Calculated properties

Na₂Ge₂Se₅ (space group #63), -0.8% [010] uniaxial strain / DFT-PBEsol / lattice constant a 13.38 Å / lattice constant b 13.27 Å / lattice constant c 10.99 Å / density 3.992 g/cm³ / mean distance to the nearest neighbour 2.491 Å / shortest distance from Se to its first shell of neighbours 2.304 Å; vs experiment: Na2Ge2Se5 (Cmcm): a = 13.507, b = 13.363, c = 11.034 Å (diffraction, on the paper's own axes); unstrained Na2Ge2Se5 (orthorhombic, first modification): density = 4.071 g/cm³ (X-ray density)
Ta₂Pt₂SSe₇ (space group #6) / PBE+D3(BJ) / lattice constant a 6.039 Å / lattice constant b 3.549 Å / lattice constant c 11.54 Å / density 8.976 g/cm³ / mean distance to the nearest neighbour 2.502 Å / β of the conventional cell 91.24 °
EuFe₄Co₅Ge₄ (space group #140) / PBE+U / lattice constant a 8.083 Å / lattice constant c 11.78 Å
Mg₂Zn₃O₅ (space group #44), (010) plane strained biaxially by +1% / DFT-PBEsol / lattice constant a 3.265 Å / lattice constant b 15.94 Å / lattice constant c 4.606 Å / density 4.498 g/cm³ / mean distance to the nearest neighbour 1.978 Å / shortest distance from Zn to its first shell of neighbours 1.975 Å
FeRhSi (space group #62) / DFT-PBE / lattice constant a 5.003 Å / lattice constant b 3.894 Å / lattice constant c 7.736 Å
BaSrZr2O6 (space group Pmm2) / DFT (r2SCAN) / lattice constant a 4.176 Å / lattice constant b 8.349 Å / lattice constant c 4.179 Å / density 5.737 g/cm³ / mean distance to the nearest neighbour 2.237 Å / shortest distance from O to its first shell of neighbours 2.061 Å
Co₃NiSi₈ (space group #139), (001) plane strained biaxially by +0.75% / DFT-PBEsol / lattice constant a 5.378 Å / lattice constant c 10.56 Å / density 5.003 g/cm³ / mean distance to the nearest neighbour 2.310 Å / shortest distance from Co to its first shell of neighbours 2.307 Å / longest distance from Co to its first shell of neighbours 2.309 Å
Cs₄PF (space group #31), (001) plane strained biaxially by +4.5% / DFT-PBEsol / lattice constant a 5.933 Å / lattice constant b 9.065 Å / lattice constant c 10.38 Å / density 3.459 g/cm³ / mean distance to the nearest neighbour 3.099 Å / shortest distance from P to its first shell of neighbours 3.455 Å
SrRh2 (space group Fd-3m) / DFT-PBEsol / lattice constant a 7.627 Å / density 8.787 g/cm³ / mean distance to the nearest neighbour 2.852 Å; vs experiment: a = 7.695 Å (Cu2Mg type (C15), X-ray diffraction), density = 8.605 g/cm³ (Cu2Mg type (C15))
TiTa₂Co₉ (space group #123), pressurized to 5 GPa / DFT-PBEsol / lattice constant a 3.548 Å / lattice constant c 10.61 Å / density 11.68 g/cm³ / mean distance to the nearest neighbour 2.492 Å / shortest distance from Ta to its first shell of neighbours 2.509 Å / longest distance from Ta to its first shell of neighbours 2.528 Å
Fe₃PtNi₃ (space group #160) / DFT-PBE / lattice constant a 2.604 Å / lattice constant c 43.77 Å / density 10.44 g/cm³ / mean distance to the nearest neighbour 2.502 Å / shortest distance from Ni to its first shell of neighbours 2.476 Å / longest distance from Ni to its first shell of neighbours 2.717 Å
Cr₄PtC₂P (space group #72) / DFT-PBE / lattice constant a 5.271 Å / lattice constant b 5.304 Å / lattice constant c 12.02 Å